Calculated properties

[PET-MAD-S 1.6 (machine-learned potential)] F₅Li₃Na₂ in I4/mmm, biaxially strained by +1.5% in the (001) plane: atomic volume = 10 A^3/atom
[rigid-ion Morse (force field)] BaO₆SrTi₂ in Fm3̄m: atomic volume = 12 A^3/atom
[non-SCC DFTB (tight binding)] O₂Si in Pna2₁, +2.4% axial strain in the [001] direction: atomic volume = 14 A^3/atom; vs expt.: unstrained O2Si (P3121): volume = 12.58 Å³/atom (diffraction)
[SCAN] Mg2BiSb3O12 in Cmm2: atomic volume = 12 A^3/atom